- B2 ScMg, (110) surface plane, 10.1 Å film: r2SCAN+rVV10 density of states within about 0.2 eV of the Fermi level 1.391 states/eV per atom
- TaMoSe2Te2 in P3m1, under +1.2% of biaxial strain in the (0001) plane: rev-vdW-DF2 lattice constant a 3.531 Å, lattice constant c 13.44 Å
- CdCN2 in C2/m: DFT (PBEsol) mean electronic relative permittivity 4.564, long-wavelength refractive index (mean over directions) 2.136
- AuCu3-type ScIn3 in Pm-3m, (111) surface, 12.9 Å film: MACE-MPA-0 (machine-learned potential) surface energy 0.61 J/m²
- CaO, (001) film, about 14 Å thick: RPBE ionization energy 3.90 eV
- hexagonal Li6CuAl intermetallic in P-6m2, lithium-site silver (site 1 of 2), 16.7% Ag: vdW-DF-C09 density of states within about 0.4 eV of the Fermi level 0.339 states/eV per atom
- InGaZnO4 in R3m: r2SCAN meta-GGA volume 11.6 Å³ per atom
- tetragonal CuLaSbO in P4/nmm, (100) surface plane, 8.2 Å film: revPBE density of states within about 0.2 eV of the Fermi level 0.367 states/eV per atom
- rhombohedral Zn2AsBr in R3m, (11-20) surface plane, 4.0 Å film: r2SCAN+rVV10 electron affinity 3.18 eV
- monoclinic Ga4InPSb4 in Cm, (010) surface plane, 4.3 Å film: PBEsol+D3(BJ) ionization energy 4.86 eV
- B2 MnPd in Pm-3m, manganese-site platinum, 1 in 16: DFT (PBE) lattice constant a 3.110 Å, mean distance from the doped site to its 8 nearest neighbours 2.755 Å, change in volume per atom 0.280 %
- monoclinic lithium metatitanate in C2/c, (010) surface plane, 12.8 Å film: revPBE ionization energy 6.15 eV
- monoclinic SnZrS2Se2 in Pm, freestanding sheet, 1 layer: PBE+D3(BJ) cleavage energy 0.36 J/m²
- monoclinic B12GeC2 in Cm: DFT (PBEsol) mean distance from C to its 4 nearest neighbours 1.591 Å, mean distance from Ge to its 4 nearest neighbours 2.050 Å
- rhombohedral MgTiNi2Bi2 intermetallic in R3m, (11-20) surface plane, 6.4 Å film: DFT (PBE) work function 3.91 eV
- trigonal ordered Ge0.75Sn0.25 in P-3m1, (10-10) surface plane, 14.4 Å film, hydrogen-capped: DFT (PBEsol) electron affinity 4.08 eV
- monoclinic ruthenium cobalt silicide RuCoSi2 in P21, (001) surface plane, 4.6 Å film: DFT (PBEsol) density of states within about 0.2 eV of the Fermi level 0.727 states/eV per atom
- orthorhombic magnesium aluminum boride MgAlB4 in Immm: r2SCAN meta-GGA volume 8.9 Å³ per atom
- δ-hafnium nitride, (001) surface plane, 11.3 Å film: optB88-vdW (remark: doubtful: it includes the strain energy of another functional's geometry) surface energy 1.86 J/m²
- PbTiCl6 in R3, sheet, 1 layer: DFT-LDA cleavage energy 0.19 J/m²
- orthorhombic bismuth selenide in Pnma, (010) surface plane, 8.2 Å film: DFT (PBEsol) mean distance to the nearest neighbour 2.709 Å, distance between the film's outermost nuclei 7.100 Å, shortest distance between two atoms 2.681 Å
- tetragonal ordered CdS0.5Se0.5 in P4/mmm: DFT (PBEsol) (remark: doubtful) density of states within about 0.4 eV of the Fermi level 0.122 states/eV per atom
- monoclinic GeSi2 in C2/m, (001) surface plane, 10.1 Å film, hydrogen-capped: DFT (PBE) electron affinity 3.64 eV
- monoclinic ordered Hf0.5Ti0.5O2 in P2/c: DFT (PBE) volume 13.0 Å³ per atom
- trigonal MoSiC2 in P3m1, (11-20) surface plane, 4.7 Å film: vdW-DF work function 4.55 eV
- tetragonal ordered Zr0.2Ti0.8N in I4/m, (001) surface plane, 6.5 Å film: r2SCAN meta-GGA density of states within about 0.2 eV of the Fermi level 0.433 states/eV per atom
- trigonal cesium rhodium copper carbide Cs4RhCuC4 in P-3m1, (11-20) surface plane, 5.6 Å film: DFT-LDA ionization energy 1.05 eV
- monoclinic molybdenum ditelluride: PBE+D3(BJ) volume 24.3 Å³ per atom; vs expt.: MoTe2 (P63/mmc): volume = 24.96 Å³/atom (diffraction)
- B2 AlPt, (110) surface plane, 19.7 Å film: DFT (PBE) density of states within about 0.2 eV of the Fermi level 0.349 states/eV per atom
- monoclinic bismuth vanadium nitride Bi3V3N8 in Pm, vanadium-site tin (site 3 of 3), 1 in 6: MACE-MPA-0 (machine-learned potential) substitution energy 2.60 eV
- hexagonal titanium aluminide in P-6m2, (11-20) surface plane, 8.5 Å film: r2SCAN meta-GGA (remark: doubtful: it includes the strain energy of another functional's geometry) surface energy 1.59 J/m²
- trigonal Al3Ga3As5Sb in P3m1, neutral aluminum self-interstitial, 36-atom cell: PBE0 calculated gap between filled and empty levels 0.000 eV